Simulation summary

1. V2MoO8 (Cmm2), +1% biaxial strain in the (010) plane: evGW0@PBEsol computed smallest direct gap 2.922 eV
2. Co1 Cu1 Ti6 (I4/mmm): PBEsol electronic density of states near the Fermi level (within about 0.2 eV) 0.997 states/eV per atom, polycrystalline shear modulus in the Voigt-Reuss-Hill approximation 57.67 GPa, isotropic Young's modulus in the Voigt–Reuss–Hill (VRH) scheme 151.9 GPa, C11 206.5 GPa, C12 101.7 GPa, C13 116.2 GPa
3. C6 Hg1 N6 Ni1 (Fm-3m): r²SCAN B$_{0}$ 48 GPa
4. As1 In4 Sb3 (Fmm2): PBEsol computed E$_{gap}$ 0.0 eV
5. WRhNi2 (I4/mmm), -1.5% biaxial strain in the (100) plane: PBEsol V/N 12 A^3/atom
6. Ag4 Sn1 (C2/m): MS-PBEl V/N 18 A^3/atom
7. C$_{20}$H$_{20}$F$_{6}$O$_{4}$PS$_{12}$ (P-1): vdW-DF2 V/N 13 A^3/atom; vs expt.: volume 12.20 Å³/atom (293 K, diffraction)
8. Al1 Co2 Cu4 (P1): PBEsol magnetic moment per atom 0.3 μ_B/atom
9. Co3 Ni1 (P-6m2): PBEsol m$_{L}$ (most magnetic element) 0.068 Bohr magnetons
10. Cu1 Na1 Se1 (Cmme): HSE06+BSE reflectance R at λ = 589 nm 19.23 %, index of refraction at 589 nm 2.562
11. Al1 C2 Ru1 Ti4 (P-6m2): PET-OMat-S (machine-learned potential) lowest Γ-point phonon frequency excluding acoustic modes (imaginary reported as negative) 68.05 cm-1
12. TaRuMn2O8 (Imm2): PBE+U formation energy -2.2 eV per atom
13. RuGaC (P21/m): PBEsol V/N 12 A^3/atom
14. As1 Ga4 In1 P1 Sb3 (P1): MGGAC orientationally averaged effective hole mass (harmonic average) 0.180 m_e
15. C$_{10}$H$_{24}$N$_{2}$NiO$_{6}$ (C2), 1 GPa: rVV10 (remark: without LO-TO splitting) top zone-centre optical mode 3376 cm-1
16. Cd1 Mg2 O4 Zn1 (P3m1), biaxially strained by +1.2% in the (0001) plane: r²SCAN computed E$_{gap}$ 1.3 eV
17. Co1 Ir2 Pd2 (I4/mmm): r²SCAN ρ 15.60 g/cc, mean NN distance 2.636 angstrom, a-axis length 2.706 angstrom, cell length c 19.08 angstrom, ⟨d⟩ from the Ir site to its 12 NNs 2.686 angstrom
18. Mo3 Ni1 Zr2 (R-3m): r²SCAN ρ 8.549 g/cc, mean NN distance 2.746 angstrom, a-axis length 5.159 angstrom, cell length c 13.37 angstrom, ⟨d⟩ from the Mo site to its 6 NNs 2.613 angstrom
19. Ge2 Nb2 Si4 W1 (C2/m), +1% strain applied along the [001] axis: r²SCAN V/N 15 A^3/atom
20. Cu1 Lu1 S1 Se1 (C2/m): HSE06 computed E$_{gap}$ 2.1 eV
21. Ga1 I3 Na2 (C2/c): MACE-MPA-0 (machine-learned potential) B$_{0}$ 16 GPa
22. Al1 As2 Sb1 (P3m1): LDA V/N 27 A^3/atom
23. B3 Ga2 N6 Sc1 (P-62m): SOGGA (remark: doubtful) orientationally averaged effective hole mass (harmonic average) 1.040 m_e
24. Ge3 Pt4 Si1 (R3m), lattice fixed to that of Sn$_{4}$SiGe$_{3}$: HSE06 (remark: doubtful: a control may not isolate what it is meant to, or may not be quite as described) computed E$_{gap}$ 0.0 eV